Computed values

[PBEsol] Ta2WRu9 (P4/mmm, tetragonal), (001)-plane biaxial strain: -0.5%: density of electronic states g(E) within roughly 0.4 eV on either side of the Fermi level = 1.004 states/eV per atom, strain energy = 1.039 meV per atom, average in-plane stress (tensile positive) = -2.475 GPa
[PET-OMat-S (machine-learned potential)] YSc2N3 (Cmcm, orthorhombic), -2.25% strain applied along the [010] axis: strain energy = 2.211 meV per atom, axial stress under uniaxial loading (tensile positive) = -1.888 GPa
[PBE] Mo3ReS8 (Pmm2, orthorhombic), (010)-plane biaxial strain: -3%: density of electronic states g(E) within roughly 0.4 eV on either side of the Fermi level = 0.217 states/eV per atom
[r2SCAN] Nb3WO8 (P2/m, monoclinic): density of electronic states g(E) within roughly 0.4 eV on either side of the Fermi level = 0.414 states/eV per atom
[PET-OMat-S (machine-learned potential)] CoIr2PdSi4 (Pm, monoclinic), under an applied pressure of 12 GPa: volume = 13.2 A^3/atom
[PBE] Pb2YNbO6 (Fm-3m) (remark: doubtful): direction-averaged hole mass mh (harmonic mean) = 1.832 m_0
[GLLB-SC] zabuyelite (Li2CO3) (C2/c): average electron effective mass = 2.89 m_0
[PBE] ScAlO3 (I4/mcm, tetragonal): density = 4.164 g/cm3, average nearest-neighbour interatomic distance = 1.921 Å, a-axis length = 5.160 Å, length of lattice vector c = 7.184 Å, mean Sc-site bond distance (CN = 8) = 2.387 Å; vs lab value: ScAlO3 (perovskite, Pnma): density = 4.28 g/cm³
[MACE-MPA-0 (machine-learned potential)] MgCuZnO3 (P3m1) (remark: without LO-TO splitting): highest Γ-point phonon frequency = 510 cm⁻¹
[PBE] AgInBi2 (Immm, orthorhombic), (001) biaxial strain, ε∥ = +2%, ε⊥ = 0: average nearest-neighbour interatomic distance = 3.054 Å, shortest bond length from Bi to its first coordination sphere = 3.116 Å, longest Bi–X distance (X = first-shell neighbor) = 3.611 Å
[PBE] D022 TaAl3 (I4/mmm, tetragonal): density = 6.803 g/cm3, average nearest-neighbour interatomic distance = 2.731 Å, a-axis length = 3.862 Å, length of lattice vector c = 8.573 Å, mean Ta-site bond distance (CN = 12) = 2.833 Å; vs lab value: density = 7.02 g/cm³ (298 K), a = 3.842, c = 8.553 Å (D022)
[r2SCAN+rVV10] CdSnSe2 (P4mm, tetragonal), lattice fixed to that of CdSnS2: density of electronic states g(E) within roughly 0.2 eV on either side of the Fermi level = 0.212 states/eV per atom, mean Fermi velocity ⟨vF⟩ = 3.700 10⁵ m/s
[PBE] hcp Cd (P63/mmc, hexagonal), (0001)-plane biaxial strain: +2%: ε⊥ (normal to the (0001) plane) = -2.313 %
[AM05] RuNiAl2 (P4/mmm): theoretical Eg = 0.00 eV
[PBEsol] ordered MnSe0.25Te0.75 (P-6m2, hexagonal) (remark: not the ground state; doubtful): length of lattice vector c = 11.34 Å
[PBE+D3(BJ)] NbMoS2Se2 (P3m1): formation energy from the elements = -0.91 eV/atom
[PBE] Rb3PtO2 (P42/mnm): formation energy from the elements = -0.93 eV/atom
[PBE] Cr2SiO4 (Fddd): magnetic moment = 0.00 μB per atom
[PBE] HfZr2S6 (P-3m1): volume = 20.3 A^3/atom
[PBEsol] L12 FeNi3 (Pm-3m): a-axis length = 3.487 Å, density = 9.080 g/cm3, average nearest-neighbour interatomic distance = 2.466 Å, shortest bond length from Ni to its first coordination sphere = 2.466 Å, longest Ni–X distance (X = first-shell neighbor) = 2.466 Å; vs lab value: a = 3.545 Å (295 K)
[LDA] NbMo3S8 (P-6m2, hexagonal), +1.5% strain applied along the [0001] axis: theoretical Eg = 0.00 eV
[PET-OMAD-S+D3(BJ) (machine-learned potential)] SnSi3CGe3 (Cm), +1% uniaxial strain along [100]: strain energy = 0.765 meV per atom, axial stress under uniaxial loading (tensile positive) = 1.282 GPa
[PW91] Li2NiZrO4 (C2/m), -2.4% uniaxial strain along [010], other dimensions held: average electron effective mass = 2.24 m_0
[PBE] MnFePt6 (P4/mmm, tetragonal): density of electronic states g(E) within roughly 0.2 eV on either side of the Fermi level = 0.738 states/eV per atom, electron spin polarization in an energy window around EF = 5.57 %, maximum local spin moment = 4.069 Bohr magnetons
[PBEsol] ordered Hf0.5Ti0.5S2 (Pc, monoclinic): theoretical Eg = 0.44 eV
[PBE+D3(BJ)] NbW2MoS8 (P3m1, trigonal), (0001)-plane biaxial strain: -1%: density of electronic states g(E) within roughly 0.4 eV on either side of the Fermi level = 0.188 states/eV per atom, strain energy = 3.367 meV per atom, average in-plane stress (tensile positive) = -2.928 GPa
[PBEsol] Pt6AgZn (P4/mmm, tetragonal), ε = +1% along [100], all other strain components zero: theoretical Eg = 0.00 eV
[PET-MAD-S 1.6 (machine-learned potential)] Hf3Si3N8 (Pm, monoclinic): arithmetic mean of the Voigt and Reuss shear moduli = 32.62 GPa, Hill-averaged Young's modulus = 91.96 GPa, ν (Hill average) = 0.410, speed of sound (longitudinal, polycrystalline) = 5.732 km s⁻¹, S-wave velocity of the polycrystalline material = 2.242 km s⁻¹, elastic Debye temperature θD = 318.7 K
[PBEsol] Ru2NiCu (Cm, monoclinic): formation energy from the elements = 0.23 eV/atom
[PBE+U] CsCoAsO4 (Pna21, orthorhombic): volume = 19.0 A^3/atom
[PBE+U] GdAuAgIn4 (Pnma, orthorhombic): magnetic moment = 1.04 μB per atom
[PBEsol] MoAg6 (Fm-3m, cubic) (remark: doubtful): formation energy from the elements = 0.55 eV/atom